formula, symmetry, case, experiment, method, remark, result
tetragonal CaNiCuSi2, I-4m2, -, -, HSE06, -, calculated band gap 0.0 eV
hexagonal NbIr3, P63/mmc, -, -, PBEsol, -, formation energy -0.6 eV/atom
tetragonal Cu2InAlTe4, I-4, -, -, HSE06, -, calculated band gap 1.6 eV
Cd3HgS2Se2, R3m, +3.38% shear strain between [0001] and [11-20], -, HSE06, -, mean distance to the nearest neighbour 2.581 Å; shortest distance from Cd to its first shell of neighbours 2.550 Å; longest distance from Cd to its first shell of neighbours 2.666 Å
tetragonal BeZn2CdTe4, P-42m, -, -, MACE-MPA-0 (machine-learned potential), without LO-TO splitting, highest zone-center phonon frequency 417 cm-1
Ga4Sb3P, P-43m, -1.5% uniaxial strain along [111], -, r2SCAN, -, volume 26 Å³/atom
orthorhombic Cr2FeAl, Pmmm, "(001) biaxial strain, ε = +1.2%", -, r2SCAN, -, volume 13 Å³/atom
tetragonal AgNi2VS4, P-42m, -, -, PBEsol, -, formation energy -0.6 eV/atom
K2AuBr4, P4/mmm, -, -, MACE-MPA-0 (machine-learned potential), -, bulk modulus 10 GPa
RbMgSb, P4/nmm, at 0.5 GPa, -, LDA, doubtful, mean electronic relative permittivity 7.796; long-wavelength refractive index (mean over directions) 2.792
trigonal Ga2AlAs3, P3m1, "(0001) biaxial strain, ε = +1.2%", -, WC, -, calculated smallest direct gap 0.486 eV
Cr3Si-type Nb3Si, -, "[110] axis strained by +1%, remaining dimensions unchanged", "unstrained Nb3Si (Pm-3n): band gap 0 eV (a metal, no gap)", PBEsol, -, calculated band gap 0.0 eV
tetragonal VMnCd, I4mm, -, -, MACE-MPA-0 (machine-learned potential), -, formation energy 0.2 eV/atom
15R-ZnS, -, "(0001) biaxial strain, ε = +1.6%", "unstrained ZnS (β, F-43m): static permittivity 8.3", r2SCAN, -, static dielectric constant 9
trigonal Sn3GeS2Se6, P3m1, -1.2% [1-100] uniaxial strain, -, SevenNet-0+D3(BJ) (machine-learned potential), without LO-TO splitting, highest zone-center phonon frequency 279 cm-1
TaNbCo4Al6, I4/mmm, -, -, PET-OMat-S (machine-learned potential), -, shear modulus (Hill average) 95.71 GPa; Young's modulus (Hill average) 240.3 GPa; elastic constant C11 281.2 GPa; elastic constant C12 92.46 GPa; elastic constant C13 123.9 GPa; elastic constant C33 232.9 GPa
trigonal TiSnPtSe6, P3m1, "(0001) biaxial strain, ε = +2.4%", -, rev-vdW-DF2, -, "density of states within about 0.2 eV of the Fermi level 0.302 states/eV per atom; energy relative to the unstrained cell 10.83 meV/atom; mean in-plane stress, positive in tension 2.920 GPa"
cubic CdAl3N, Pm-3m, -, -, PBEsol, -, density 4.809 g/cm³; mean distance to the nearest neighbour 2.248 Å; lattice constant a 4.152 Å; mean distance from the Al site to its 2 nearest neighbours 2.076 Å
tetragonal Ag2CdGeS4, I-42m, "[100] axis strained by +2%, remaining dimensions unchanged", "unstrained Ag2CdGeS4 (orthorhombic, Pna2_1, Pna21): band gap 2.32 eV", B3LYP, -, calculated smallest direct gap 1.863 eV
CuSbTe, Pmn21, -, -, r²SCAN+SOC, -, volume 24 Å³/atom
monoclinic Cs2PbZn2O4, C2/m, -, -, HSE06, -, calculated band gap 2.7 eV
monoclinic Pb3S2Se, C2/c, -, -, WC, doubtful, hole mass (harmonic mean over directions) 0.113 m_e
triclinic InBi3Sb4O12, P1, -, -, SevenNet-l3i5 (machine-learned potential), doubtful: it relaxed to a cell whose proportions differ from the given one's by over 8%, volume 20 Å³/atom
cubic MgVFe4, F-43m, -, -, SCAN, doubtful, density of states within about 0.2 eV of the Fermi level 0.397 states/eV per atom; spin polarisation near the Fermi level -11.72 %; largest spin moment on one atom 2.516 μB